First-principles data

SrRu2O6 (space group P-31m), -4.5% biaxial strain in the (0001) plane
functional: DFT-HSE06
calculated E_g: 0.28 eV
measured: unstrained SrRu2O6 (P-31m): band gap = 0.4 eV (single crystal, 10 K, Ru L3 RIXS)